Calculations on the (110) surface of Ca4AuSnN2 (space group Amm2) (7.1 Å film) with r²SCAN+D3(BJ) yield an E_surf of 1.22 J m⁻².

Calculations on a (111) film of La6In2N (about 12 Å thick (on the ordered crystal's own axes), with Ga for the outermost In) with HSE06 yield a workfunction of 2.98 eV.

With LDA, we obtain for P(Se) in stannite SnCdAg₂Se₄ (1 in 20) (remark: doubtful: it includes the strain energy of another functional's geometry) an energy of substitution of 1.02 eV.

Experiment gives undoped Cu2CdSnSe4 (I-42m) a band gap of 0.96 eV. With Hartree-Fock, we obtain for Pd substituting for Cu in stannite Cu2CdSnSe4 (space group I-42m) (1 in 8) a calculated largest gap near EF of 6.708 eV and a calculated highest occupied to lowest unoccupied eigenvalue gap of 6.708 eV.

Calculations on a Cu₂ScMg(101̄0) slab (space group P6₃/mmc) (11.4 Å film) with r2SCAN yield an E_surf of 1.70 J m⁻².

Calculations on PbGeTeO₆ (space group P312) with SevenNet-0 (machine-learned potential) yield a G_VRH of 40.87 GPa, an aggregate Young's modulus Y (VRH) of 107.3 GPa, a C11 of 199.5 GPa, a C12 of 91.66 GPa, a C13 of 54.95 GPa and a C33 of 110.0 GPa.

With SCAN+rVV10, we obtain for In(Pd) in Pd₂Pt₅Mg (space group C2/m) (1 in 8) (remark: doubtful: it includes the strain energy of another functional's geometry) an energy of substitution of -1.24 eV.

Calculations on V(Te)× (site 5 of 8) in Hg₅Cd₃Te₈ (space group Cm) (32-atom cell, from the pure elements) with r2SCAN yield a defect formation energy of 1.83 eV.

With r²SCAN+D3(BJ)-ATM, we obtain for V(In)× (next to 4 S) in In₅AgS₄Se₄ (space group P4̄2m) (28-atom cell) (remark: doubtful) a total magnetization of the cell of 0.333 μB and a max. atomic spin moment ms of 0.141 μB.

Calculations on Se(O) in ScGeO (space group P4/nmm) (1 in 8) with PBEsol yield an electronic DOS in a window of about ±0.4 eV centered on the Fermi energy of 0.229 states/eV per atom.

With r2SCAN, we obtain for Sn₆SiGe₃ (space group Imm2) a mass per unit volume of 5.351 g cm⁻³, a mean nearest-neighbour (NN) spacing of 2.636 Å, a unit cell dimension a of 4.358 Å, a lattice constant b of 4.383 Å, a unit cell dimension c of 31.14 Å and a mean nearest-neighbour (NN) distance of silicon for a coordination number of 4 of 2.578 Å.

With PBEsol, we obtain for a Co₃WTi₄(110) slab (space group P4/mmm) (6.4 Å film) a workfunction of 4.41 eV.

With r²SCAN+rVV10, we obtain for a Ni₂Pt(001) slab (space group Cmcm) (9.2 Å film) a net spin moment of 0.73 Bohr magnetons per atom.

Calculations on Bi(Sn) (6-fold site) in a sheet of Sn₂O₃ (1 in 12) with WC (remark: doubtful) yield an ionization potential (IP) of 5.44 eV.

Calculations on a ZnMgS₂(110) slab (space group I4̄2d) (3.9 Å film) with BLYP yield a conduction band minimum below the vacuum level of 2.64 eV.

Calculations on Mg(Sn) in Mn₃GeSn₂ (space group P6/mmm) (1 in 12) with r2SCAN yield an electronic DOS in a window of about ±0.4 eV centered on the Fermi energy of 0.490 states/eV per atom, a degree of spin polarisation around EF of -32.31 % and a max. atomic spin moment ms of 2.854 μB.

With evGW@r²SCAN, we obtain for a neutral O vacancy (site 4 of 4) in Mg4SnSiO8 (space group P3m1) (42-atom cell) a calculated largest gap near EF of 5.413 eV and a calculated highest occupied to lowest unoccupied eigenvalue gap of 5.413 eV.

With PBEsol, we obtain for Sb(Bi) in BiGaPt₅ (space group P4/mmm) (1 in 4) an energy of substitution of -0.82 eV.

With HSE06+D3(BJ), we obtain for Hᵢ× in ThNAt (space group P4/nmm) (24-atom cell) a calculated largest gap near EF of 1.486 eV, a calculated highest occupied to lowest unoccupied eigenvalue gap of 1.471 eV, a total magnetization of the cell of 1 μB and a max. atomic spin moment ms of 0.557 μB.

Calculations on a Rh₄Ir₅(100) slab (space group I4/mmm) (4.0 Å film) with r2SCAN yield a workfunction of 4.45 eV.

With PBEsol, we obtain for Ni substituting for Cu in CuFeCoGe2 (space group P2/c) (1 in 6) an energy of substitution of -0.39 eV.

With PET-OMAD-S (machine-learned potential), we obtain for an AgAu₃Sc₂(110) slab (space group P4mm) (9.9 Å film) an E_surf of 1.15 J m⁻².

With r²SCAN+SOC, we obtain for the (010) surface of CuGe2As3 (space group Imm2) (17.7 Å film) a workfunction of 4.69 eV.

With HSE06, we obtain for the (110) surface of TaNb2Al (space group P4/mmm) (4.8 Å film) (remark: doubtful: it includes the strain energy of another functional's geometry) an E_surf of 2.28 J m⁻².

With PBEsol, we obtain for the (11-20) surface of VTlF2 (space group R-3m) (4.9 Å film) an E_surf of 0.69 J m⁻².

Calculations on RhMnCl₆ (space group C2) with MACE-MPA-0 (machine-learned potential) (remark: doubtful: it includes the strain energy of another functional's geometry) yield a formation enthalpy of -0.90 eV per atom.

With HSE06, we obtain for Ti₂TaO₆ (space group P4₂/mnm) (remark: doubtful) a calculated band gap of 0.84 eV.

Calculations on an atomically thin sheet of Li₂H₆PtO₆ (space group P3̄) (2 layers) with r2SCAN yield an ionization potential (IP) of 4.64 eV.

Calculations on V(Sb)× in Mg₂BaSb₂ (space group I4/mmm) (45-atom cell) with vdW-DF-cx (remark: doubtful) yield a total magnetization of the cell of 0.000 μB and a max. atomic spin moment ms of 0.000 μB.

Calculations on V(Sb)× (site 1 of 4) in Ga₂AsSb (space group P1) (48-atom cell, from the pure elements) with r²SCAN+D3(BJ) (remark: doubtful: it includes the strain energy of another functional's geometry) yield a defect formation energy of 3.03 eV.

With rVV10, we obtain for Zr(Hf)× in Sn₂ZrHf₂Se₁₀ (space group P1̄) (30-atom cell) a mean radial shift ⟨Δr⟩ of the defect's first neighbours (negative if inward) of 0.018 Å and a maximum displacement of a host atom from its unrelaxed position of 0.026 Å.

With Stillinger-Weber (force field), we obtain for a ZnCdS₂(100) slab (space group Pmn2₁) (7.9 Å film) an E_surf of 1.02 J m⁻².